Q: What does HSE06@PBE give for a (010) slab of baddeleyite (O<sub>2</sub>Zr) (10.5-Å-thick slab)?
A: The calculated minimum direct band gap is 3.517 eV.
When bulk O2Zr (monoclinic, P21/c) is measured, the smallest direct gap is 5.3 eV (electron energy loss spectroscopy).

Task: estimate the r2SCAN result for a (100) slab of GeSiTi (Fdd2) (4.9-Å-thick slab).
Answer: DOS within ~0.2 eV of E<sub>F</sub> 0.463 states/eV per atom

Q: What does HSE06@PBE give for a (001) slab of tetragonal O<sub>4</sub>SrW (5.9-Å-thick slab)?
A: The calculated bandgap energy is 6.3 eV.

Q: What does PET-OMAD-S (machine-learned potential) give for Al<sub>4</sub>CuRh (I422) (remark: without LO-TO splitting)?
A: The maximum zone-center phonon frequency (no LO-TO splitting) is 345 1/cm.

Task: estimate the PBEsol result for a (110) film of SrS (about 8 Å thick, with Sn for the outermost Sr).
Answer: average nearest-neighbor distance ⟨d<sub>NN</sub>⟩ 2.766 Å, z<sub>max</sub> − z<sub>min</sub> of the atomic positions 5.952 Å and nearest-neighbour distance from a substitution site to the rest of the slab 2.752 Å

Q: What does PBEsol give for a (10-11) slab of Cu<sub>4</sub>Pt (R-3m) (4.5-Å-thick slab)?
A: The work function φ is 4.8 eV.

Task: estimate the PBE+D3(BJ) result for Hf<sub>2</sub>S<sub>8</sub>TiZr (P2/m).
Answer: mass density 4.989 g/cm^3, average nearest-neighbor distance ⟨d<sub>NN</sub>⟩ 2.497 Å, average bond length from Zr to its 6 closest atoms 2.547 Å and average bond length from Ti to its 6 closest atoms 2.449 Å

Q: What does LAK give for a free-standing 2D crystal of SSeW (P-3m1) (1-layer-thick film) (remark: doubtful)?
A: The E<sub>vac</sub> − E<sub>VBM</sub> is 5.2 eV.